{"compound": "ordered Ga1.5Al1.5N2As", "space_group": "P3m1, No. 156", "system": "constrained to the Ga3Al3N4P2 lattice", "method": "DFT (LDA)", "D(E) averaged from about 0.4 eV below to about 0.4 eV above EF [states/eV per atom]": 0.124}
{"compound": "SnBrI", "space_group": "Pnma, No. 62", "system": "constrained to the SnClI lattice", "method": "DD-RSH-CAM", "calculated Eg [eV]": 2.8}
{"compound": "CuMoO4 (cupric molybdate)", "space_group": "Cmcm, No. 63", "method": "mBJ", "maximum site-projected spin moment [μ_B]": 0.818}
{"compound": "ordered Cd0.5Hg0.25Zn0.25Te", "space_group": "Pm, No. 6", "method": "MACE-MPA-0 (machine-learned potential)", "enthalpy of formation [eV atom⁻¹]": -0.4}
{"compound": "LaGa2", "space_group": "P6/mmm, No. 191", "method": "DFT-PBEsol", "average volume per atom [Å^3/atom]": 23, "measured": "volume = 23.72 Å³/atom (293 K, diffraction)"}
{"compound": "Co2B", "space_group": "I4/mcm", "method": "DFT-r2SCAN", "average volume per atom [Å^3/atom]": 9, "measured": "volume = 8.85 Å³/atom (diffraction)"}
{"compound": "Ba2Ag4CuGe3", "space_group": "P-4m2, No. 115", "system": "under biaxial strain of +0.5% in the (001) plane", "method": "DFT-PBEsol", "589 nm reflectivity [%]": 55.21, "index of refraction at 589 nm": 2.158, "optical constant k at λ = 589 nm": 3.050, "index of refraction at 193 nm": 1.127, "optical constant k at λ = 193 nm": 1.801}
{"compound": "VMoPd8", "space_group": "P4/m", "system": "on the lattice of VMoNi8", "method": "DFT-PBEsol", "C33 [GPa]": 906.0, "C44 [GPa]": 343.0, "VRH Poisson's ratio": 0.360, "polycrystalline longitudinal sound velocity [km/s]": 8.271, "aggregate shear-wave velocity VS [km/s]": 3.866, "Debye temperature from elastic constants [K]": 583.4}
{"compound": "In7NP3As3", "space_group": "R3m, No. 160", "method": "SevenNet-0 (machine-learned potential)", "bulk modulus B0 [GPa]": 51}
{"compound": "V6N", "space_group": "P-31m, No. 162", "method": "DFT-HSE06", "D(E) averaged from about 0.2 eV below to about 0.2 eV above EF [states/eV per atom]": 0.836}
{"compound": "ordered MoS1.5Te0.25Se0.25", "space_group": "Pm, No. 6", "method": "rev-vdW-DF2", "average volume per atom [Å^3/atom]": 19}
{"compound": "CuGeIn2O5", "space_group": "P3m1, No. 156", "method": "DFT-r2SCAN", "D(E) averaged from about 0.2 eV below to about 0.2 eV above EF [states/eV per atom]": 0.342}